formula, symmetry, system, theory, result, experiment
Al5As4Sb, #160, "Ge atom occupying an Al lattice site (Ge_Al) (site 1 of 5), 1-in-20 replacement", PBEsol, a 4.095 angstrom; unit cell dimension c 50.10 angstrom; average bond length at the dopant site (4 nearest neighbors) 2.586 angstrom; relative change in volume per atom 0.448 %, -
PdNiSi2, #31, -, PBE, a 3.408 angstrom; lattice constant b 5.435 angstrom; unit cell dimension c 5.921 angstrom; mass per unit volume 6.701 g/cm^3; avg. NN distance r_NN 2.357 angstrom; closest atom–atom distance 2.357 angstrom, -
Ni2Cu2N, #123, "Al atom occupying a Cu lattice site (Al_Cu), Al doping level: 25%", PBEsol, a 3.800 angstrom; unit cell dimension c 3.648 angstrom; average bond length at the dopant site (2 nearest neighbors) 1.944 angstrom; relative change in volume per atom 1.766 %, -
Fe2Co5, #12, -, PBE, "a 7.952 angstrom; lattice constant b 3.532 angstrom; unit cell dimension c 5.638 angstrom; mass per unit volume 8.617 g/cm^3; avg. NN distance r_NN 2.468 angstrom; ∠(a, c) of the conventional cell 98.48 degrees", -
SnSiGe2, #156, -, PBEsol, a 4.107 angstrom; unit cell dimension c 20.35 angstrom, -
GeSiO4, #18, -, PBE, a 4.236 angstrom; lattice constant b 4.682 angstrom; unit cell dimension c 5.256 angstrom; mass per unit volume 5.247 g/cm^3; avg. NN distance r_NN 1.822 angstrom; closest atom–atom distance 1.794 angstrom, -
hexagonal argentous oxide, -, -, PBE, a 3.196 angstrom; unit cell dimension c 4.984 angstrom; mass per unit volume 8.728 g/cm^3; avg. NN distance r_NN 2.339 angstrom; closest atom–atom distance 2.339 angstrom, "a = 3.072, c = 4.941 Å (CdI2 type (C6), high-pressure phase); Ag2O (cubic, Pn-3m): density = 7.14 g/cm³ (289.65 K)"
HfTi3O8, Cm, "Nb substituting for Ti (site 1 of 3), 1 in 9", PBEsol, a 10.54 angstrom; lattice constant b 3.854 angstrom; unit cell dimension c 7.674 angstrom; average bond length at the dopant site (6 nearest neighbors) 1.990 angstrom; relative change in volume per atom 1.003 %, -
W3HfS8, P-6m2, "Nb substituting for W (site 2 of 2), 1 in 9", PBE+D3(BJ), a 3.250 angstrom; unit cell dimension c 24.07 angstrom; average bond length at the dopant site (6 nearest neighbors) 2.460 angstrom; relative change in volume per atom 0.497 %, -
SnSi3, R3m, -, PBE, a 4.070 angstrom; unit cell dimension c 20.05 angstrom; mass per unit volume 3.514 g/cm^3; avg. NN distance r_NN 2.430 angstrom; average distance d_avg from Si to the 4 nearest atoms 2.477 angstrom, -
YCuAs2, #129, -, PBEsol, a 3.861 angstrom; unit cell dimension c 9.722 angstrom, "a = 3.888, c = 9.881 Å (293 K, diffraction)"
SnBiSbTe4, R3m, "Zn substituting for Bi, 1 in 4", rev-vdW-DF2, a 4.361 angstrom; unit cell dimension c 41.77 angstrom; average bond length at the dopant site (6 nearest neighbors) 3.238 angstrom; relative change in volume per atom -1.756 %, -
ZrN, P63/mmc, -, PBEsol, a 3.163 angstrom; unit cell dimension c 5.438 angstrom, -
ScGa2AlN4, #156, "Sn atom occupying an Al lattice site (Sn_Al), 1-in-4 replacement", PBE, a 3.297 angstrom; unit cell dimension c 10.67 angstrom; average bond length at the dopant site (4 nearest neighbors) 2.121 angstrom; relative change in volume per atom 3.130 %, -
SiSn, #156, "Bi atom occupying a Sn lattice site (Bi_Sn) (next to 3 Si and 1 Sn), 1-in-12 replacement", LDA, a 4.206 angstrom; unit cell dimension c 10.42 angstrom; average bond length at the dopant site (4 nearest neighbors) 2.750 angstrom; relative change in volume per atom 1.426 %, -
InAlSbAs, #156, "Ge atom occupying an In lattice site (Ge_In) (next to 3 As and 1 Sb), 1-in-9 replacement", r2SCAN, a 4.313 angstrom; unit cell dimension c 21.35 angstrom; average bond length at the dopant site (4 nearest neighbors) 2.586 angstrom; relative change in volume per atom -0.823 %, -
HfSSe, #156, -, r²SCAN+D3(BJ), a 3.681 angstrom; unit cell dimension c 6.036 angstrom, -
TaGa2Al, -, "(100) surface slab, thickness ≈ 8 Å", PBEsol, a 3.797 angstrom; lattice constant b 8.640 angstrom; avg. NN distance r_NN 2.672 angstrom; height difference Δz between the highest and lowest atoms 5.963 angstrom, -
orthorhombic tin(II) selenide, #62, -, rVV10, a 11.92 angstrom; lattice constant b 4.256 angstrom; unit cell dimension c 4.551 angstrom; mass per unit volume 5.689 g/cm^3; avg. NN distance r_NN 2.813 angstrom; average spacing between neighboring layers 5.958 angstrom, "a = 11.53 Å (low-temperature orthorhombic, Pnma setting, powder XRD, on the paper's own axes), density = 6.18 g/cm³ (orthorhombic distorted rock salt, 300 K)"
TiMoS4, #187, "Nb atom occupying a Mo lattice site (Nb_Mo), 1-in-4 replacement", PBE+D3(BJ), a 3.248 angstrom; unit cell dimension c 11.74 angstrom; average bond length at the dopant site (6 nearest neighbors) 2.449 angstrom; relative change in volume per atom 0.718 %, -
rhombohedral graphite (carbon), -, "B substitutional (B_C), B doping level: 3.12%", rev-vdW-DF2, a 2.478 angstrom; unit cell dimension c 9.899 angstrom; average bond length at the dopant site (3 nearest neighbors) 1.491 angstrom; relative change in volume per atom 1.096 %, -
Sn2SiGe3, #156, "Sb atom occupying a Sn lattice site (Sb_Sn) (next to 3 Ge and 1 Si), 1-in-8 replacement", r2SCAN, a 4.220 angstrom; unit cell dimension c 10.30 angstrom; average bond length at the dopant site (4 nearest neighbors) 2.658 angstrom; relative change in volume per atom 0.918 %, -
InAlPBi, #25, -, PBEsol, a 4.233 angstrom; lattice constant b 4.334 angstrom; unit cell dimension c 6.142 angstrom; mass per unit volume 5.626 g/cm^3; avg. NN distance r_NN 2.546 angstrom; average distance d_avg from P to the 4 nearest atoms 2.521 angstrom, -
Al3GaO6, R3, "Zn substituting for Al (site 2 of 3), 1 in 12", PBE, a 4.895 angstrom; unit cell dimension c 13.32 angstrom; average bond length at the dopant site (6 nearest neighbors) 2.076 angstrom; relative change in volume per atom 1.523 %, -
Zr3Ge3N8, #166, "Nb atom occupying a Zr lattice site (Nb_Zr) (4-fold site), Nb doping level: 8.33%", PBEsol, a 6.073 angstrom; unit cell dimension c 15.48 angstrom; average bond length at the dopant site (4 nearest neighbors) 1.963 angstrom; relative change in volume per atom -0.287 %, -
CuAu-ordered silver indium diselenide, #115, -, PBEsol, a 4.208 angstrom; unit cell dimension c 6.158 angstrom; mass per unit volume 5.796 g/cm^3; avg. NN distance r_NN 2.602 angstrom; average distance d_avg from Se to the 4 nearest atoms 2.607 angstrom, "AgInSe2 (chalcopyrite, I-42d): density = 5.8 g/cm³"
MoC (molybdenum monocarbide), #194, -, PBEsol, a 2.886 angstrom; unit cell dimension c 5.676 angstrom; mass per unit volume 8.758 g/cm^3; avg. NN distance r_NN 2.189 angstrom; closest atom–atom distance 2.189 angstrom, MoC (phase not stated): density = 8.5 g/cm³ (pycnometry)
Nb2CN, P4/mmm, -, r2SCAN, a 3.144 angstrom; unit cell dimension c 4.446 angstrom; mass per unit volume 8.005 g/cm^3; avg. NN distance r_NN 2.223 angstrom; average distance d_avg from Nb to the 6 nearest atoms 2.223 angstrom, -
Sc2Ga2YN5, I-4m2, -, PBEsol, a 3.377 angstrom; unit cell dimension c 23.94 angstrom; mass per unit volume 4.724 g/cm^3; avg. NN distance r_NN 2.050 angstrom; average distance d_avg from Sc to the 4 nearest atoms 2.085 angstrom, -
WMoS4, P-6m2, -, rev-vdW-DF2, a 3.169 angstrom; unit cell dimension c 12.37 angstrom, -
CuBiOTe, #129, -, PBE, a 4.060 angstrom; unit cell dimension c 9.728 angstrom, "a = 4.041, c = 9.524 Å"
Zn2SSe, R3m, "Mg substituting for Zn (next to 3 S and 1 Se), 1 in 14", PBEsol, a 3.905 angstrom; unit cell dimension c 19.13 angstrom; average bond length at the dopant site (4 nearest neighbors) 2.480 angstrom; relative change in volume per atom 1.245 %, -